First-principles data

Sc3GaAl3N7 [R3m] by HSE06 hybrid DFT -> calculated band-gap energy 2.2 eV
hexagonal TiPdGe [#189], +2.4% axial strain along [0001] at fixed cross-section by HSE06 hybrid DFT -> calculated band-gap energy 0.0 eV
B2 PdCu [#221] by r2SCAN meta-GGA -> calculated band-gap energy 0.0 eV; vs observed: band gap 0 eV (metallic, no gap)
orthorhombic CrTiF₅ [#71] by DFT (PBEsol) -> calculated band-gap energy 0.0 eV
monoclinic Ti₃Se₄ [#12], under +2.4% shear between [010] and [001] by DFT (PBEsol) -> calculated band-gap energy 0.0 eV; vs observed: unstrained Ti3Se4 (C2/m): band gap 0 eV (metallic, no gap)
hexagonal ZrNi₂Si [#194] by r2SCAN meta-GGA -> calculated band-gap energy 0.0 eV
chloranil (C₆Cl₄O₂) by vdW-DF-C09 -> calculated band-gap energy 0.9 eV
monoclinic Si₂CGe [#8], biaxially strained by -1.5% in the (001) plane by DFT (PBEsol) -> calculated band-gap energy 0.0 eV
orthorhombic La₄PtO₈ [#65], external pressure of 3 GPa by M06-HF -> calculated band-gap energy 10.0 eV
Ba3Bi2As4 [C2/c] by TASK -> calculated band-gap energy 1.0 eV
MnP-type palladium monogermanide by HSE06 hybrid DFT -> calculated band-gap energy 0.0 eV
HfZrCu2Ga2 [P-6m2], P-6m2 order with 75% unlike pairs by rev-vdW-DF2 -> calculated band-gap energy 0.0 eV
hexagonal ordered Ga₀.₅Al₀.₅Se [#187] by HSE06+D3 -> calculated band-gap energy 2.0 eV
trigonal SrRhPdO₆ [#149] by PBEsol+DMFT -> calculated band-gap energy 0.3 eV
orthorhombic C₆H₁₁AuCl₂S₃ [#19], ε_[001] = -1%, uniaxial by DFT-LDA -> calculated band-gap energy 3.1 eV
rhombohedral In₄Te₂SeS [#160] by HSE06+D3 -> calculated band-gap energy 1.0 eV